TASK run on wolframite indium tantalate, uniaxial [010] strain of +1%, laterally clamped finished: calculated smallest direct gap = 5.096 eV
HISS run on Cs₂GeF₂Cl₄ [I4/mmm], under an applied pressure of 4 GPa finished: calculated smallest direct gap = 4.765 eV
HSE06 run on ZrHgS2 [R-3m] finished: calculated smallest direct gap = 0.702 eV
LDA run on SnGe3O4 [P1], +0.75% biaxial strain in the (001) plane finished: calculated smallest direct gap = 2.055 eV
PBEsol run on Au₂RbKCs₂P₂ [Pm] finished: calculated smallest direct gap = 0.770 eV
r2SCAN0 run on AlGa₂P₃ [P3m1], +2% (0001) biaxial strain, out-of-plane dimension fixed finished: calculated smallest direct gap = 3.321 eV
HSE06 run on BiSrCsBr₆ [P312] finished: calculated smallest direct gap = 4.501 eV
HSE12s run on GaSb (gallium antimonide) [R-3m], uniaxial [0001] strain of +2%, laterally clamped finished: calculated smallest direct gap = 0.515 eV [experiment: unstrained GaSb (cubic, F-43m): band gap = 0.7 eV (300 K)]
HISS+SOC run on molybdenum trioxide-II [P2₁/m], uniaxial [001] strain of +1.5%, laterally clamped finished: calculated smallest direct gap = 4.948 eV [experiment: MoO3 (orthorhombic alpha-MoO3, Pnma): smallest direct gap = 3.2 eV (nanostructure, diffuse reflectance spectroscopy)]
r²SCAN run on Rb₂SiCl₆ [Fm-3m] finished: calculated smallest direct gap = 3.689 eV
r²SCAN run on RuInAgH₆ [P312] finished: calculated smallest direct gap = 1.834 eV
HSE06 run on Hf₂SrCa₂O₇ [I4/mmm] finished: calculated smallest direct gap = 5.484 eV
vdW-DF3-opt2 run on PtS₂Cl₂ [C2/m], uniaxial [010] strain of +2.4%, laterally clamped finished: calculated smallest direct gap = 0.805 eV
vdW-DF3-opt1 run on C₃BrN [P2₁/m] (remark: doubtful: it relaxed to a cell whose proportions differ from the given one's by over 8%) finished: calculated smallest direct gap = 3.274 eV
LDA run on K₄SSe [C2/m], in the Tl₄SSe lattice finished: calculated smallest direct gap = 0.959 eV
PBEsol run on GaCu₂ScO₄ [P-3m1], ε_biax = +2.25% in the (0001) plane finished: calculated smallest direct gap = 1.326 eV
r²SCAN run on ZrKAsO₅ [C2/c] finished: calculated smallest direct gap = 3.773 eV
HSE06 run on 2H delafossite silver aluminate finished: calculated smallest direct gap = 4.146 eV
HSE06 run on AlGaInN₃ [P3m1], under an applied pressure of 10 GPa finished: calculated smallest direct gap = 2.136 eV
r2SCANh run on OsCaO₄ [I4₁/a] finished: calculated smallest direct gap = 1.722 eV, largest spin moment on one atom = 1.161 μB
M08-HX run on AlGaSb₂ [P3m1] finished: calculated smallest direct gap = 3.161 eV
HSE06 run on HgZn₂S₃ [I2₁2₁2₁] finished: calculated smallest direct gap = 1.640 eV, hole mass (harmonic mean over directions) = 0.393 m_e
LDA run on Cs3RbAu2P2 [Pm], +3% biaxial strain in the (001) plane finished: calculated smallest direct gap = 0.713 eV
LC-ωPBE run on GeSi13 [R3m] finished: calculated smallest direct gap = 6.571 eV
HSE06 run on CuTl₂SbS₄ [I-42m] (remark: doubtful) finished: calculated smallest direct gap = 0.897 eV
DD-r2SCANH run on AlAs (aluminum arsenide), ε_biax = -1% in the (111) plane finished: calculated smallest direct gap = 3.219 eV [experiment: unstrained AlAs (zincblende, F-43m): smallest direct gap = 3.03 eV (300 K, excitonic gap, photoluminescence)]
SCAN0 run on Sr2AlTaO6 [I4/m] finished: calculated smallest direct gap = 6.322 eV
HSEsol run on Zr₃S₅Se [Cm], in the Sn₃S₅Se lattice finished: calculated smallest direct gap = 1.622 eV
HSE06 run on Mg₂SrCs₂S₄ [C2/m] finished: calculated smallest direct gap = 3.744 eV
PBEsol0 run on Cd₂Pb₃SeTe₄ [R-3m] finished: calculated smallest direct gap = 1.604 eV
HISS run on α-calcium fluoride, -2% [110] uniaxial strain finished: calculated smallest direct gap = 10.90 eV [experiment: unstrained CaF2 (fluorite, Fm-3m): smallest direct gap = 11.7 eV (single crystal, Γ15-Γ1 interband transition, above exciton peak, reflection spectra)]
evGW0@r2SCAN run on Sn₂SrBaTe₄ [P2/m] finished: calculated smallest direct gap = 1.785 eV